Li2NbSe2 [Fmm2] by SevenNet-0 (machine-learned potential) => ΔEf -0.72 eV atom⁻¹
V2N [I41/amd] by PBE+rVV10L (remark: doubtful: it includes the strain energy of another functional's geometry) => ΔEf -0.91 eV atom⁻¹; vs measured: V2N (P-31m): formation enthalpy = -0.9138 eV/atom (298 K)
CaSrZrSnO₆ [P4/mmm] by MACE-MPA-0 (machine-learned potential) => ΔEf -2.78 eV atom⁻¹
L11 PtCo by PBE (remark: not the ground state) => ΔEf 0.02 eV atom⁻¹; vs measured: PtCo (P4/mmm): formation enthalpy = -25 kJ/mol, or -0.13 eV/atom (thermochemical compilation)
ordered Sr₀.₅Ca₀.₅TiO₃ [Fm3̄m] by MACE-MPA-0 (machine-learned potential) => ΔEf -3.26 eV atom⁻¹
Li2Mn5Si4O14 [P1] by PBE+U => ΔEf -2.68 eV atom⁻¹
Bi2TeSe [R-3m] by optB88-vdW => ΔEf -0.11 eV atom⁻¹
YCo₃AlSi [P6₃/mmc] by MACE-MPA-0 (machine-learned potential) => ΔEf -0.55 eV atom⁻¹